First-principles data

At the DFT (PBE) level, rhombohedral Au2In3Sb in R3m (biaxial ε∥ = -1%, (0001) plane) (remark: doubtful) shows a strain energy of 1.275 meV/atom. At the SevenNet-0 (machine-learned potential) level, hexagonal NaPt3C in P6/mmm (remark: without LO-TO splitting) shows an ω_max(Γ) of 483 cm-1. At the PBEsol+D3 level, trigonal MgBe2As2 in P-3m1 shows a bulk modulus B0 of 69 GPa. According to mBJ, rhombohedral TlGeI3 in R3m has a hole conductivity effective mass (directional harmonic mean) of 0.200 m_0. At the PET-OMat-S (machine-learned potential) level, rhombohedral Zn5Se2Te3 in R3m shows an enthalpy of formation of -0.55 eV/atom. At the optB88-vdW level, GeTe3S in Cm shows a N(E) within ~0.2 eV of EF of 0.294 states/eV per atom. According to PBEsol+D3(BJ), orthorhombic AuZn2Ga2 in Ccc2 has a N(E) within ~0.2 eV of EF of 0.310 states/eV per atom. At the HSE06@PBE level, monoclinic Ge3Si3N8 in Pm shows a calculated min. direct gap of 4.509 eV. According to PET-MAD-S 1.6 (machine-learned potential), tetragonal Zn4PtSeTe4 in P4mm (remark: without LO-TO splitting) has an ω_max(Γ) of 197 cm-1. According to DFT (PBE), Na2TaNbO6 in P4/m (remark: without LO-TO splitting) has an ω_max(Γ) of 865 cm-1. In experiments on Si0.5Ge0.5 (diamond-type random alloy, Fd-3m), the highest zone-centre phonon is 490 cm⁻¹ (film, 300 K, Raman scattering). At the GFN1-xTB (tight binding) level, rhombohedral SiGe in R3m (biaxial ε∥ = +2.4%, (0001) plane) (remark: without LO-TO splitting) shows an ω_max(Γ) of 371 cm-1. At the SevenNet-0 (machine-learned potential) level, monoclinic Cd4SSe3 in Pm shows an enthalpy of formation of -0.63 eV/atom. According to DFT (PBEsol), SrSc2HfO6 in Imm2 (at 8 GPa) has a calculated bandgap of 3.91 eV. According to DFT (PBE), orthorhombic LaSc3N4 in Cmmm (P-1 configuration) has an atomic volume of 13.3 Å³ per atom. At the DFT (PBEsol) level, orthorhombic VSnO4 in Cmmm (at a pressure of 3 GPa) shows a magnetization M of 0.17 μB per atom. According to DFT (PBE), Ti2V2Si3Hf in Pmmm has an enthalpy of formation of -0.38 eV/atom.